Computed values

1. LiAlGeO4 (space group I-4): GGA-PBEsol electron effective mass m* 0.46 m_e
2. zinc blende aluminum monophosphide, +1.5% biaxial strain in the (001) plane: GGA-PBE (remark: doubtful: the result may have an error that comes from the set-up or the analysis) electron effective mass m* 0.36 m_e
3. sodium indate (NaInO2) (space group R-3m), -2.25% uniaxial strain along [0001], other dimensions held: PBE+D4 electron effective mass m* 0.27 m_e
4. K3OI (space group Pm-3m), at 4 GPa: r²SCAN electron effective mass m* 0.34 m_e
5. TiPdGe (space group F-43m): LDA electron effective mass m* 1.14 m_e
6. hexagonal zinc monosulfide, +3% biaxial strain in the (0001) plane: GGA-PBEsol electron effective mass m* 0.16 m_e; vs observed: unstrained ZnS (P63mc): electron mass 0.28 m_e (experimental value quoted from Madelung's 1992 compilation)
7. wurtzite boron monophosphide, +2.4% biaxial strain in the (11-20) plane: LDA electron effective mass m* 0.34 m_e; vs observed: unstrained BP (zincblende, F-43m): electron mass 0.67 m_e (300 K)
8. calcium dicarbide (CaC2) (space group I4/mmm), at 15 GPa: GGA-PBEsol (remark: doubtful: the gap is so narrow that the bands may be inverted) electron effective mass m* 0.35 m_e
9. layered lithium cobalt dioxide (space group R-3m), -1% biaxial strain in the (10-10) plane: GGA-PBEsol (remark: doubtful) electron effective mass m* 1.53 m_e
10. wurtzite AlN (space group P63mc), +3% uniaxial strain along [1-100]: WC electron effective mass m* 0.29 m_e
11. aluminum trihydride (AlH3) (space group R-3c), at 15 GPa: GGA-PBE electron effective mass m* 0.34 m_e
12. Ba4TeSe3 (space group Pm-3m): GGA-PBEsol electron effective mass m* 0.38 m_e
13. zinc blende ZnSe, -2% uniaxial strain along [001]: GGA-PBEsol electron effective mass m* 0.09 m_e; vs observed: unstrained ZnSe (cubic, F-43m): electron mass 0.17 m_e
14. GaAl3N4 (space group I-42m), -1.5% biaxial strain in the (100) plane: GLLB-SC electron effective mass m* 0.31 m_e
15. cubic PMW, on the lattice of Ba2MgWO6: vdW-DF2 electron effective mass m* 1.11 m_e
16. Rb2HgO2 (space group I4/mmm), on the lattice of Cs2HgO2: GLLB-SC electron effective mass m* 0.92 m_e
17. MgZnO2 (space group P3m1), +1.5% uniaxial strain along [0001]: r²SCAN electron effective mass m* 0.28 m_e
18. Cs2SnBr4Cl2 (space group I4/mmm): GGA-PBEsol electron effective mass m* 0.40 m_e
19. B2AsSb (space group R3m): GGA-PBE electron effective mass m* 0.30 m_e
20. HfNiSi (space group F-43m): PBEsol+SOC electron effective mass m* 0.62 m_e
21. zinc blende boron monoarsenide, +1.2% biaxial strain in the (001) plane: GFN1-xTB (tight binding) electron effective mass m* 0.37 m_e
22. zinc telluride (ZnTe) (space group F-43m), at 1.5 GPa: LDA electron effective mass m* 0.09 m_e; vs observed: ZnTe (F-43m) at ambient pressure: electron mass 0.13 m_e
23. lutetium orthoniobate (LuNbO4) (space group I41/amd): LDA electron effective mass m* 0.93 m_e
24. CdBeSSe (space group R3m): GGA-PBEsol electron effective mass m* 0.18 m_e
25. LiAsH6 (space group R-3): r²SCAN electron effective mass m* 0.40 m_e
26. Ba3PbSe4 (space group Pm-3m): GGA-PBE electron effective mass m* 0.20 m_e
27. AlB3N4 (space group Cm): GLLB-SC electron effective mass m* 0.51 m_e
28. β-H2CdO2, -1.6% biaxial strain in the (0001) plane: PBE+D3(BJ) electron effective mass m* 0.32 m_e
29. C (space group Fd-3m), -0.8% biaxial strain in the (001) plane: SCC-DFTB (tight binding) electron effective mass m* 0.37 m_e; vs observed: unstrained C (diamond, Fd-3m): electron mass 0.386 m_e (single crystal, conductivity, time-resolved cyclotron resonance)
30. CuAu-I GaAlAs2, +0.8% uniaxial strain along [001]: GGA-PBEsol (remark: doubtful) electron effective mass m* 0.07 m_e
31. potassium metatantalate (KTaO3) (space group Pm-3m), -3.6% biaxial strain in the (001) plane, other dimensions held: r²SCAN electron effective mass m* 0.39 m_e; vs observed: unstrained KTaO3 (perovskite, Pm-3m): electron mass 0.8 m_e (density-of-states, Seebeck coefficient)
32. alpha-dilithium oxide: LDA electron effective mass m* 0.50 m_e